First-principles data

- WTaB2 [R-3m]: vdW-DF-cx density of electronic states g(E) within roughly 0.2 eV on either side of the Fermi level 0.345 states/eV per atom, mean magnitude of the group velocity on the Fermi surface 5.161 10⁵ m/s
- RuSi (ruthenium monosilicide) [Fm-3m]: PBE (remark: doubtful) density of electronic states g(E) within roughly 0.2 eV on either side of the Fermi level 0.250 states/eV per atom, mean magnitude of the group velocity on the Fermi surface 2.981 10⁵ m/s
- AlGaIn2N4 [P3m1], under biaxial strain of +0.5% in the (0001) plane: PBEsol hole eff. mass (directional harmonic avg.) 0.276 mₑ, E(ε) − E(0) 0.549 meV atom⁻¹, average in-plane normal stress (+ tensile, − compressive) 1.473 GPa
- Ga3AlAs2P2 [Cm]: PBE+D4 formation energy from the elements -0.41 eV per atom
- cuprite cuprous oxide: PBE0 calculated band-gap energy 2.81 eV; vs measured: band gap = 2.17 eV (cuprite, single crystal, 1.2 K, optical absorption)
- SnVS4 [P3m1], under biaxial strain of -0.75% in the (0001) plane: r²SCAN maximum site-projected spin moment 1.271 μ_B
- GaIn3As2Sb2 [Cm]: SCAN calculated band-gap energy 0.00 eV
- ordered MoS1.5Se0.5, two-dimensional structure, +0.75% uniaxial strain along the shortest lattice vector: HSE06@PBE calculated band-gap energy 2.10 eV
- SrTaNO2 [Pmm2]: PBEsol V/N 13.1 Å³ per atom
- SnTiSr2O6 [P4/m]: MACE-MPA-0 (machine-learned potential) formation energy from the elements -2.81 eV per atom
- FeBr2 (iron(II) bromide), two-dimensional structure, biaxial in-plane strain ε = +4%: LDA workfunction 5.15 eV
- HfTi3O8 [C2/m], +1.5% uniaxial strain along [001], other dimensions held: PBE average nearest-neighbor distance ⟨dNN⟩ 1.978 Å, shortest bond length from Ti to its first coordination sphere 1.955 Å, maximum first-shell Ti–neighbour separation r_max 2.066 Å
- D023 TiAl3 [I4/mmm]: EAM (force field) V/N 17.0 Å³ per atom
- CuCo5 [P-6m2], under biaxial strain of -3% in the (0001) plane: LDA net magnetization 1.26 μB per atom
- Fe2Se3O9 [P6_3/m], +1.5% strain applied along the [0001] axis: CHGNet 0.3.0 (machine-learned potential) (remark: not the ground state) V/N 15.6 Å³ per atom; vs measured: unstrained Fe2Se3O9 (P63/m): volume = 14.04 Å³/atom (293 K, diffraction)
- LuScO3 [P3m1], under biaxial strain of +2.4% in the (0001) plane: PBE V/N 12.4 Å³ per atom
- Si2GeSb4 [P2_1/m]: PBE density of electronic states g(E) within roughly 0.4 eV on either side of the Fermi level 0.339 states/eV per atom
- HfNiSi2 [Pmma]: PBEsol density of electronic states g(E) within roughly 0.2 eV on either side of the Fermi level 0.438 states/eV per atom
- Al2Sc2YN5 [R-3m]: PET-MAD-S 1.6 (machine-learned potential) (remark: without LO-TO splitting) highest optical phonon frequency at Γ 737 cm-1
- CoPdSi4 [R-3m]: PET-OMat-S (machine-learned potential) (remark: doubtful: it relaxed to a cell whose proportions differ from the given one's by over 8%) formation energy from the elements -0.34 eV per atom
- ordered Mg0.5Zn0.5O [P3m1], P3m1-ordered, unlike-pair fraction 17%: PBEsol formation energy from the elements -2.10 eV per atom
- Al2LuLaO6 [P-3m1]: PBEsol V/N 12.4 Å³ per atom
- In2Sc2YN5 [R-3m]: PBEsol hole eff. mass (directional harmonic avg.) 0.423 mₑ, G_VRH 106.2 GPa, Young's modulus (Voigt–Reuss–Hill average) 268.3 GPa, c11 365.0 GPa, c12 113.7 GPa
- R8 germanium: PBEsol V/N 20.5 Å³ per atom; vs measured: Ge (Fd-3m): volume = 22.63 Å³/atom (diffraction)
- In3Al2As5 [Cm], +1.5% biaxial strain in the (001) plane: r²SCAN cell length a 14.09 Å, length of lattice vector b 4.252 Å, lattice parameter c 10.26 Å, calculated density 4.846 g cm⁻³, average nearest-neighbor distance ⟨dNN⟩ 2.540 Å, shortest bond length from In to its first coordination sphere 2.629 Å
- chalcopyrite silver gallium selenide [I-42d]: r²SCAN V/N 24.9 Å³ per atom; vs measured: volume = 24.26 Å³/atom (diffraction)
- FePtNi3 [I4mm], +2% biaxial strain in the (001) plane: MS2 calculated band-gap energy 0.00 eV
- MnHgSi [F-43m]: PBE (remark: not the ground state) maximum site-projected spin moment 4.064 μ_B
- TiLi5NAs2 [P4/mmm]: TPSS formation energy from the elements -0.75 eV per atom
- ordered W0.5Mo0.5Se2 [P-6m2], under biaxial strain of +2.4% in the (0001) plane: LDA (remark: doubtful) effective mass of electrons 0.70 mₑ
- BiInCu3Pd [P-6m2], at 8 GPa: MACE-MPA-0 (machine-learned potential) V/N 16.2 Å³ per atom
- W2MoO9 [Cmmm], at 5 GPa: PBE cell length a 7.385 Å, length of lattice vector b 12.76 Å, lattice parameter c 3.800 Å, calculated density 5.636 g cm⁻³, average nearest-neighbor distance ⟨dNN⟩ 1.900 Å